Calculated properties

Within DFT-PBEsol, CuAu-ordered Ga2AsP (P-4m2) (remark: without LO-TO splitting) is found to have a highest Γ-point phonon frequency of 352 cm-1.

Within DFT-PBE, HfV2C2Si (P3m1) (under biaxial strain of -3.6% in the (0001) plane) is found to have an electronic density of states near the Fermi level (within about 0.2 eV) of 0.752 states/eV per atom and an average in-plane stress (σ_xx + σ_yy)/2 (tensile > 0) of -10.80 GPa.

rock-salt YN (Fm-3m) (-1.5% uniaxial strain along [110]) was studied in DFT (LDA), where its cell volume per atom equals 14 Å3/atom. In the lab, unstrained YN (Fm-3m) shows a volume of 14.50 Å³/atom (diffraction).

HfZrS4 (P-3m1) was studied in PBE+D3(BJ), where its wavenumber of the lowest-lying optical phonon at the Brillouin zone centre (negative if imaginary) equals 29.57 cm-1 and its average high-frequency dielectric constant equals 9.611.

Within AM05, Ta6CN2 (P312) is found to have an electronic density of states near the Fermi level (within about 0.4 eV) of 0.309 states/eV per atom.

Within PW91, InAuAlAs3 (Cm) is found to have an electronic density of states near the Fermi level (within about 0.2 eV) of 0.463 states/eV per atom.

Within DFT (r2SCAN), Cs2BiSbTe4 (C2/m) is found to have a heat of formation of -0.7 eV/atom.

δ-tungsten mononitride (P-6m2) (uniaxial [1-100] strain of +1%) was studied in DFT (r2SCAN), where its electronic density of states near the Fermi level (within about 0.2 eV) equals 0.493 states/eV per atom, its average Fermi velocity equals 7.272 10⁵ m/s, its E_strain equals 1.604 meV/atom and its tension-positive uniaxial stress equals 5.369 GPa.

Within DFT (r2SCAN), W2Se3Te (P3m1) (under biaxial strain of -0.5% in the (0001) plane) is found to have a conduction-band effective mass of 0.47 m_0.

Cd4Hg4Te7Se (P3m1) (under biaxial strain of +0.8% in the (10-10) plane) was studied in DFT-PBEsol, where its E_strain equals 0.649 meV/atom and its average in-plane stress (σ_xx + σ_yy)/2 (tensile > 0) equals 0.456 GPa.

Hf4Sn2SiGeO16 (P-4m2) (uniaxial [110] strain of -0.8%) was studied in DFT (r2SCAN), where its E_strain equals 0.306 meV/atom and its tension-positive uniaxial stress equals -0.900 GPa.

Within MACE-MPA-0 (machine-learned potential), a sheet of CuO (+2.4% uniaxial strain in its plane, at right angles to a shortest lattice vector) (remark: doubtful) is found to have an E_strain of 4.782 meV/atom and a uniaxial stress as force per unit width (positive for tension) of 1.646 N/m.